PBEsol predicts that PbSi₂C₂Sn (space group Imm2, #44) has an average volume per atom of 17.0 Å³/atom. Experimentally, unstrained NbSi2 (P6222) has a volume of 14.60 Å³/atom (diffraction). PET-OMat-S (machine-learned potential) predicts that C40 NbSi2 (space group P6422) (+1.5% uniaxial strain along [1-100]) has an average volume per atom of 14.9 Å³/atom. In experiments on TiBaO3 (P4mm), the volume is 12.85 Å³/atom (diffraction). vdW-DF-cx predicts that tetragonal TiBaO₃ has an average volume per atom of 12.8 Å³/atom. As measured, unstrained TaN (P-6m2) has a volume of 10.78 Å³/atom (diffraction). MACE-MPA-0 (machine-learned potential) gives WC-type TaN ((0001) in-plane biaxial strain of -2%) an average volume per atom of 10.6 Å³/atom.